| Compound | Space group | Case | Method | Volume [Å³/atom] | measured |
|---|---|---|---|---|---|
| Cd7Sn | Fm-3m | - | hybrid DFT (HSE06) | 23.1 | - |
| orthorhombic Ba₂SeS₂ | Cmc2₁ | - | MS1 | 31.1 | - |
| tetragonal Sr₂CuO₄ | I4/mmm | at a pressure of 4 GPa | SCAN+rVV10 | 12.5 | - |
| Ba2HgAuAs2 | P-6m2 | - | hybrid DFT (HSE06) | 29.0 | - |
| BaMgBiF | P4/nmm | +1% biaxial strain in the (001) plane | PET-MAD-S 1.6 (machine-learned potential) | 27.2 | - |
| Cd4S3Te | Amm2 | - | r²SCAN+D3(BJ)+SOC | 27.2 | - |
| trigonal ScGa₂AlN₄ | P3m1 | under biaxial strain of -3% in the (0001) plane | OFR2 | 11.4 | - |
| α-SnSe | Pnma | - | r²SCAN+rVV10 | 27.3 | SnSe (Fm-3m): volume 27.27 Å³/atom (diffraction) |
| trigonal ordered PbSi₀.₂₅Ge₀.₇₅ | P3m1 | under biaxial strain of -1.5% in the (101̄0) plane | AM05 | 31.2 | - |
| Cs6OTe2 | P-3m1 | - | MACE-MPA-0 (machine-learned potential) | 44.4 | - |
| NiGeN2 | P63/mmc | - | hybrid DFT (HSE06) | 10.1 | - |
| rhombohedral BaPt₂Ni | R3̄m | - | hybrid DFT (HSE06) | 23.1 | - |
| cubic LiZrPdIn | F4̄3m | - | PET-OMAD-S (machine-learned potential) | 16.9 | - |
| BaInSnH | P3m1 | - | DFT (r2SCAN) | 26.9 | - |
| stannite Cu₂HgSiTe₄ | I4̄2m | - | DFT (PBEsol) | 27.4 | - |
| orthorhombic barium carbonate | Imm2 | - | rMS-RPBEl | 17.0 | BaCO3 (Pnma): volume 15.19 Å³/atom (diffraction) |
| monoclinic silver tetrachloroaurate | C2/c | under biaxial strain of +2% in the (001) plane | rVV10 | 24.8 | unstrained AgAuCl4 (C2/c): volume 24.88 Å³/atom (diffraction) |
| cubic Ag₃Ga | Pm3̄m | under biaxial strain of +0.8% in the (111) plane | DFT (r2SCAN) | 17.1 | - |
| orthorhombic Al₃Ga₂PAs₄ | Imm2 | at a pressure of 0.5 GPa | optB88-vdW | 22.8 | - |
| Rb2PdCuCl6 | Fm-3m | - | DFT (r2SCAN) | 23.5 | - |
| HfZrCSe | P-6m2 | - | DFT (r2SCAN) | 16.2 | - |
| monoclinic Rb₂Ag₂ThO₄ | C2/m | - | HSE12 | 19.7 | - |
| triclinic Zn₂CdAl₂Se₆ | P1 | - | DFT (PBEsol) | 24.5 | - |
| tetragonal LiSrAs | P4/nmm | - | DFT (PBEsol) | 22.9 | LiSrAs (Pnma): volume 23.13 Å³/atom (295 K, diffraction) |
| rhombohedral GeSi₆C | R3m | - | GFN1-xTB (tight binding) | 19.9 | - |
| ZrPtCu2 | P4/mmm | - | OFR2 | 15.1 | - |
| trigonal Cu₂Al₃ | P3̄m1 | - | DFT (LDA) | 14.1 | - |
| cubic MgAl₃ | Pm3̄m | - | PBEsol+SOC | 17.4 | - |
| Se4O9 | R-3 | -1% biaxial strain in the (0001) plane | vdW-DF3-opt1 | 12.2 | - |
| rhombohedral Mg₂Pt₃As | R3̄m | - | DFT (r2SCAN) | 16.7 | - |
| Ni2Cu2Al | I4/mmm | +2% biaxial strain in the (001) plane | r²SCAN+rVV10 | 11.3 | - |
| zinc-blende Si₀.₅Ge₀.₅ | - | - | DFT (LDA) | 21.2 | - |